Simulation summary

- CaGe(BO3)2 (R-3): r²SCAN ΔH<sub>f</sub> -2.60 eV/atom
- CaLaF<sub>5</sub> (P2<sub>1</sub>2<sub>1</sub>2<sub>1</sub>), spin-unpolarized: r²SCAN ΔH<sub>f</sub> -4.30 eV/atom
- CsI<sub>3</sub> (Pnma): PBE ΔH<sub>f</sub> -0.85 eV/atom [measured: formation enthalpy = -361.9 kJ/mol, or -0.9377 eV/atom (298.15 K, National Bureau of Standards evaluation of measurements)]
- Ac<sub>3</sub>Pt<sub>4</sub>Si (P-6): r²SCAN ΔH<sub>f</sub> -1.11 eV/atom
- SrClF (I4<sub>1</sub>md): r²SCAN ΔH<sub>f</sub> -3.50 eV/atom
- Sb<sub>2</sub>Se<sub>2</sub>S (Pnma): HSEsol ΔH<sub>f</sub> -0.28 eV/atom
- CsNaFeO3 (C2/c): r2SCAN+U ΔH<sub>f</sub> -1.58 eV/atom
- Mn<sub>2</sub>FeTaO<sub>6</sub> (R3): r2SCAN+U ΔH<sub>f</sub> -2.37 eV/atom